Simulation summary

formula & symmetry & system & theory & remark & result & measured \\
\hline
O4Rb4Ru & C2/m & +2.25% shear deformation between [100] and [010] & WC & - & largest on-site spin moment 1.253 μ_B & - \\
zinc selenide (ZnSe) & R3m & biaxially strained by +2% in the (0001) plane, cell otherwise fixed & Stillinger-Weber (force field) & without LO-TO splitting & highest phonon wavenumber at q = 0 (without LO–TO splitting) 326 cm-1 & unstrained ZnSe (zinc blende, F-43m): highest zone-centre phonon = 205 cm⁻¹ (powder, 300 K, Raman scattering) \\
CNTi3W & Amm2 & - & DFT (r2SCAN) & - & volume 12.5 Å3/atom & - \\
wurtzite aluminum antimonide & - & +1.5% (0001) biaxial strain & DFT (PBEsol) & - & volume 29.8 Å3/atom & unstrained AlSb (F-43m): volume = 28.86 Å³/atom (diffraction) \\
AlInSe2 & C2/c & - & DFT (r2SCAN) & - & softest optical mode frequency at q = 0 (negative if unstable) 24.01 cm-1 & - \\
AgCa2In & P4/mmm & - & PET-MAD-S 1.6 (machine-learned potential) & - & bulk modulus B0 40 GPa & - \\
InTi & Pmma & - & optB88-vdW & - & formation energy -0.08 eV per atom & - \\
Ag2LaLi & R-3m & - & hybrid DFT (HSE06) & - & volume 23.8 Å3/atom & - \\